Ge2SbGaTe5 (space group P3m1, #156)
functional: PET-OMat-S (machine-learned potential)
remark: doubtful: it includes the strain energy of another functional's geometry
formation energy from the elements: -0.12 eV per atom

HfVO4 (space group Pc)
functional: SevenNet-0 (machine-learned potential)
remark: without LO-TO splitting
highest-frequency Γ mode without LO–TO splitting: 687 cm^-1

In2Ga2AlN5 (space group Imm2, #44), +2% biaxial strain in the (001) plane
functional: LDA
electron band mass: 0.12 m_0

zinc-blende SiGe (space group F-43m, #216), +1.5% biaxial strain in the (001) plane
functional: PBEsol
remark: without LO-TO splitting
highest-frequency Γ mode without LO–TO splitting: 400 cm^-1
experiment: Si0.5Ge0.5 (diamond-type random alloy, Fd-3m): highest zone-centre phonon 490 cm⁻¹ (film, 300 K, Raman scattering)

hcp elemental silver
functional: EAM (force field)
stiffness matrix element C44: 22.19 GPa
ν_H: 0.369
v_L (polycrystal): 3.733 km s⁻¹
speed of sound (shear waves, polycrystal): 1.700 km s⁻¹
elastic Debye temperature θ_D: 221.0 K
experiment: Ag (Fm-3m): longitudinal speed of sound 3.6 km/s (approximate), transverse speed of sound 1590 m/s (from measured elastic properties); Ag (fcc, Fm-3m): Poisson's ratio 0.38; Ag (phase not stated): Debye temperature 220 K (100 to 300 K, calorimetric, chosen to fit specific heat at 100-300 K)

hafnium disulphide (HfS2) (space group P-3m1, #164), on the lattice of HfSe2
functional: optB88-vdW
lowest ω_opt(Γ) (< 0 if imaginary): 125.3 cm^-1

Sn4C9Si3 (space group P3m1, #156), +0.8% biaxial strain in the (0001) plane
functional: rVV10
lattice constant a: 3.015 Å
lattice parameter c: 27.52 Å
ρ: 5.115 g cm⁻³
avg. NN distance r_NN: 1.885 Å
shortest center-to-vertex distance in the Si coordination polyhedron: 1.851 Å
maximum first-shell Si–neighbour separation r_max: 1.955 Å

Bi2TiAlO6 (space group Amm2, #38)
functional: AM05
formation energy from the elements: -2.08 eV per atom

dibarium stannate (Ba2SnO4) (space group I4/mmm, #139)
functional: PBE
low-frequency dielectric constant: 19.8

GaYN2 (space group P3m1, #156)
functional: LDA (VWN)
calculated smallest direct gap: 0.989 eV

ThBi2 (space group P4/nmm, #129), at 1 GPa
functional: PET-OMat-S (machine-learned potential)
lowest ω_opt(Γ) (< 0 if imaginary): 38.95 cm^-1

fcc iridium
functional: PBEsol
electronic density of states near the Fermi level (within about 0.2 eV): 0.903 states/eV per atom
average Fermi velocity: 7.988 10⁵ m/s
shear modulus (VRH average): 242.6 GPa
Hill Young's modulus E_H: 602.2 GPa
stiffness matrix element C11: 643.5 GPa
stiffness matrix element C12: 259.3 GPa
experiment: shear modulus 209 GPa (fcc), Young's modulus 517 GPa, C11 596 GPa (0 K), C12 242 GPa (single crystal, 300 K)

ZrHfS2Se2 (space group P-3m1)
functional: rev-vdW-DF2
remark: doubtful: the gap is so narrow that the bands may be crossed or inverted
calculated band gap E_g: 0.08 eV

Mg2In2O5 (space group P6_3/mmc, #194), +2% biaxial strain in the (11-20) plane, other dimensions held
functional: r²SCAN
strain-induced change in total energy: 8.817 meV per atom
mean in-plane normal stress in the tension-positive convention: 5.619 GPa

LiAlC2O6 (space group R-3, #148)
functional: MACE-MPA-0 (machine-learned potential)
stiffness matrix element C44: 16.45 GPa
ν_H: 0.243

AgCo7O8 (space group R-3m, #166)
functional: PBE
magnetic moment: 0.03 μB/atom

Pd3Bi2Te2 (space group R-3m)
functional: SevenNet-l3i5 (machine-learned potential)
compression modulus: 74 GPa

lead(II) selenide (PbSe) (space group P6_3/mmc, #194)
functional: WC
electron band mass: 0.21 m_0
experiment: PbSe (Fm-3m): electron mass 0.07 m_e (300 K)

TiCu (space group R-3m, #166)
functional: SevenNet-l3i5 (machine-learned potential)
volume per atom: 14.9 Å^3/atom
experiment: TiCu (P4/mmm): volume 14.08 Å³/atom (diffraction)

Hf2TiVSe8 (space group Pm, #6)
functional: PBEsol
remark: doubtful: it includes the strain energy of another functional's geometry
formation energy from the elements: -0.87 eV per atom

Al4HfZrC5 (space group R3m), -0.8% biaxial strain in the (0001) plane
functional: PBE
volume per atom: 11.9 Å^3/atom

ScGaN2 (space group P-3m1)
functional: PBEsol
volume per atom: 10.3 Å^3/atom

monoclinic hafnium dioxide, +3% biaxial strain in the (001) plane
functional: PBEsol
remark: doubtful
orientationally averaged effective hole mass (harmonic average): 2.529 m_0
strain-induced change in total energy: 25.74 meV per atom

PtPdSi2 (space group Pmc2_1, #26), +1% uniaxial strain along [001]
functional: r²SCAN
maximum first-shell Pd–neighbour separation r_max: 2.920 Å
average lateral strain: -0.297 %

ScInAl2N4 (space group Pm, #6)
functional: PBE
remark: doubtful
orientationally averaged effective hole mass (harmonic average): 0.726 m_0

LaBiAl2O6 (space group R32, #155)
functional: LDA
orientationally averaged effective hole mass (harmonic average): 1.647 m_0

La2ScGaO6 (space group P4/mmm, #123)
functional: PBEsol
remark: doubtful: it includes the strain energy of another functional's geometry
formation energy from the elements: -3.19 eV per atom

Rb2K3Cl5 (space group C2/m), +1.2% biaxial strain in the (010) plane
functional: WC
electron band mass: 0.39 m_0

Cs2Zn3ZrF12 (space group R-3m, #166)
functional: LDA
volume per atom: 15.6 Å^3/atom

bismuth telluride chloride (BiTeCl) (space group P6_3mc, #186)
functional: LDA
calculated band gap E_g: 0.95 eV
experiment: band gap 0.7 eV (polar hexagonal layered, optical spectroscopy)

GeS2 (space group I-42d), +2% uniaxial strain along [110]
functional: HSE06@PBE
calculated smallest direct gap: 3.604 eV

CdAl2SnSb4 (space group Cm, #8)
functional: PET-OMAD-S (machine-learned potential)
formation energy from the elements: -0.04 eV per atom